{"formula": "ZrMoSi4", "sg": "#3", "case": "uniaxial [001] strain of -0.8%", "xc": "GGA-PBE", "unit cell dimension a [angstrom]": 4.823, "b lattice parameter [angstrom]": 6.657, "c lattice constant [angstrom]": 8.386, "volumetric mass density [g cm⁻³]": 5.542, "nearest-neighbor distance averaged over all atoms [angstrom]": 2.578, "minimum distance from Zr to its nearest neighbors [angstrom]": 2.644}
{"formula": "ZnSiO3", "sg": "#8", "case": "uniaxial [001] strain of -1%", "xc": "GGA-PBEsol", "unit cell dimension a [angstrom]": 12.07, "b lattice parameter [angstrom]": 2.801, "c lattice constant [angstrom]": 6.134, "volumetric mass density [g cm⁻³]": 4.728, "nearest-neighbor distance averaged over all atoms [angstrom]": 1.739, "minimum distance from Si to its nearest neighbors [angstrom]": 1.618, "observed": "unstrained ZnSiO3 (ilmenite, R-3): density 5.253 g/cm³ (X-ray density, powder X-ray diffraction)"}
{"formula": "Ca2LaCP", "sg": "#99", "xc": "r²SCAN", "unit cell dimension a [angstrom]": 4.615, "c lattice constant [angstrom]": 6.015, "volumetric mass density [g cm⁻³]": 3.397, "nearest-neighbor distance averaged over all atoms [angstrom]": 2.486}
{"formula": "Hg5Se2Te3", "sg": "C2", "case": "+3% biaxial strain in the (001) plane", "xc": "GGA-PBE", "unit cell dimension a [angstrom]": 14.96, "b lattice parameter [angstrom]": 6.708, "c lattice constant [angstrom]": 10.44, "volumetric mass density [g cm⁻³]": 7.283, "nearest-neighbor distance averaged over all atoms [angstrom]": 2.789, "minimum distance from Hg to its nearest neighbors [angstrom]": 2.739}
{"formula": "SnBr2", "sg": "#62", "case": "(001) biaxial strain, ε = -1.2%", "xc": "rev-vdW-DF2", "unit cell dimension a [angstrom]": 8.365, "b lattice parameter [angstrom]": 4.149, "c lattice constant [angstrom]": 10.61, "volumetric mass density [g cm⁻³]": 5.027, "nearest-neighbor distance averaged over all atoms [angstrom]": 2.873, "minimum distance from Br to its nearest neighbors [angstrom]": 2.849, "observed": "SnBr2 (Pnma): a = 8.394, b = 4.237, c = 10.525 Å (X-ray powder diffraction, on the paper's own axes); unstrained SnBr2 (Pnma): density 4.92 g/cm³"}
{"formula": "Ba5V4AgO15", "sg": "#166", "xc": "PBE+U", "unit cell dimension a [angstrom]": 5.723, "c lattice constant [angstrom]": 36.05}
{"formula": "NbCoCu", "sg": "#74", "case": "uniaxial [001] strain of -2.4%", "xc": "r²SCAN", "unit cell dimension a [angstrom]": 4.771, "b lattice parameter [angstrom]": 4.886, "c lattice constant [angstrom]": 6.827, "volumetric mass density [g cm⁻³]": 8.989, "nearest-neighbor distance averaged over all atoms [angstrom]": 2.530, "minimum distance from Nb to its nearest neighbors [angstrom]": 2.790}
{"formula": "h-BN-type MgO", "case": "pressure: 8 GPa", "xc": "GGA-PBEsol", "unit cell dimension a [angstrom]": 3.428, "c lattice constant [angstrom]": 4.125, "volumetric mass density [g cm⁻³]": 3.189, "nearest-neighbor distance averaged over all atoms [angstrom]": 1.979, "minimum distance from O to its nearest neighbors [angstrom]": 1.979, "first-shell O bond distance (max.) [angstrom]": 2.062, "observed": "MgO (periclase, Fm-3m) at ambient pressure: density 3.5 g/cm³"}